sillimanite (Al2SiO5): theory against experiment

### Static dielectric constant
| source | value | notes |
|---|---|---|
| HSE06 | 7 | calculated |
| r2SCAN | 6.98 | calculated |
| experiment | 9.29 | sillimanite |
| experiment | 9.3 | sillimanite |
| experiment | 4.8 | sillimanite, radio frequency |
| experiment | 11 | sillimanite, at 1 MHz |

### Debye temperature
| source | value | notes |
|---|---|---|
| r²SCAN, from the elastic constants | 812 K | calculated |
| r2SCAN | 819 K | calculated |
| experiment | 772 K | sillimanite, from elastic constants |
| experiment | 900 K | calorimetric, adiabatic calorimetry below about 20 K |

### Poisson's ratio
| source | value | notes |
|---|---|---|
| r2SCAN | 0.27 | calculated |
| experiment | 0.271 | sillimanite, single crystal, 298 K, Hill average from single-crystal elastic constants, Brillouin scattering |
| experiment | 0.2705 | sillimanite, single crystal, isotropic average |

### Thermal expansion at 300 K
| source | value | notes |
|---|---|---|
| r2SCAN | 3 10⁻⁶/K | calculated |
| r²SCAN, quasi-harmonic to first order | 3 10⁻⁶/K | calculated |
| experiment | 6.58 10⁻⁶/K | sillimanite, 293 K |
| experiment | 5 10⁻⁶/K | sillimanite, ceramic, 298 to 1073 K |

### Young's modulus
| source | value | notes |
|---|---|---|
| r²SCAN+rVV10 | 240 GPa | calculated |
| r2SCAN | 239 GPa | calculated |
| experiment | 235.9 GPa | sillimanite |
| experiment | 236 GPa | sillimanite, single crystal, isotropic average |

### Grüneisen parameter at 300 K
| source | value | notes |
|---|---|---|
| r²SCAN, quasi-harmonic to first order | 0.59 | calculated |
| experiment | 0.771 | sillimanite, 298 K |

### Formation energy
| source | value | notes |
|---|---|---|
| r2SCAN | -3.202 eV/atom | calculated |
| SevenNet-0+D3(BJ) (machine-learned potential) | -3.025 eV/atom | calculated |
| PBE+D4 | -2.951 eV/atom | calculated |
| MACE-MPA-0 (machine-learned potential) | -3.102 eV/atom | calculated |
| r²SCAN+rVV10 | -3.249 eV/atom | calculated |
| SCAN | -3.243 eV/atom | calculated |
| SevenNet-l3i5 (machine-learned potential) | -2.939 eV/atom | calculated |
| MACE-MPA-0+D3(BJ) (machine-learned potential) | -3.156 eV/atom | calculated |
| HSE06 | -3.065 eV/atom | calculated |
| SevenNet-0 (machine-learned potential) | -2.971 eV/atom | calculated |
| PBEsol | -3.036 eV/atom | calculated |
| PBE | -2.943 eV/atom | calculated |
| experiment | -2587.8 kJ/mol, or -3.3526 eV/atom | formation enthalpy, sillimanite, 298 K |
| experiment | -2590 kJ/mol, or -3.35 eV/atom | formation enthalpy, 298.15 K, solution calorimetry and heat capacities |

### Lattice thermal conductivity at 300 K
| source | value | notes |
|---|---|---|
| r2SCAN | 19 W/(m K) | calculated |
| Boltzmann equation in r²SCAN+rVV10 | 18.3 W/(m K) | calculated |
| Boltzmann equation in r²SCAN | 18.79 W/(m K) | calculated |
| Slack's formula on r²SCAN's elastic constants | 9.6 W/(m K) | calculated |
| Boltzmann equation in PET-MAD, on a structure that the potential relaxed and DFT didn't, by the Boltzmann equation in a learned potential | 17.69 W/(m K) | calculated |
| experiment | 9.08 W/(m K) | thermal conductivity, sillimanite, 298 K, natural |
| experiment | 9.11 W/(m K) | thermal conductivity, sillimanite, 298 K |
| experiment | 9.1 W/(m K) | thermal conductivity, sillimanite, 293 K |
| experiment | 10.8 W/(m K) | thermal conductivity, polycrystal, 97% dense, 308 K, steady-state |

### Band gap
| source | value | notes |
|---|---|---|
| an optimally tuned hybrid | 9.09 eV | calculated |
| GW (G0W0 from r²SCAN) | 8.69 eV | calculated |
| LDA | 5.08 eV | calculated |
| r2SCAN | 5.96 eV | calculated |
| AM05 | 5.15 eV | calculated |
| r²SCAN+D3(BJ) | 5.96 eV | calculated |
| mBJ | 7.15 eV | calculated |
| DD-r²SCANH | 9.37 eV | calculated |
| HSE06@PBE | 6.98 eV | calculated |
| LAK | 6.14 eV | calculated |
| HSE06 | 7.07 eV | calculated |
| PBE | 5.09 eV | calculated |
| PBEsol | 4.99 eV | calculated |
| PBE+D3 | 5.07 eV | calculated |
| experiment | 9.1 eV | single crystal, XPS valence edge plus core-level electron energy loss onset |

### Volume
| source | value | notes |
|---|---|---|
| SevenNet-0 (machine-learned potential) | 10.71 Å³/atom | calculated |
| PBE+D4 | 10.48 Å³/atom | calculated |
| PET-MAD-S 1.6 (machine-learned potential) | 10.4 Å³/atom | calculated |
| SevenNet-l3i5 (machine-learned potential) | 10.7 Å³/atom | calculated |
| r2SCAN | 10.38 Å³/atom | calculated |
| HSE06 | 10.38 Å³/atom | calculated |
| MACE-MPA-0+D3(BJ) (machine-learned potential) | 10.53 Å³/atom | calculated |
| r²SCAN+rVV10 | 10.32 Å³/atom | calculated |
| SCAN | 10.31 Å³/atom | calculated |
| PBE | 10.67 Å³/atom | calculated |
| rigid-ion Morse (force field) | 10.03 Å³/atom | calculated |
| MACE-MPA-0 (machine-learned potential) | 10.74 Å³/atom | calculated |
| PBEsol | 10.46 Å³/atom | calculated |
| experiment | 10.38 Å³/atom | 298 K, diffraction |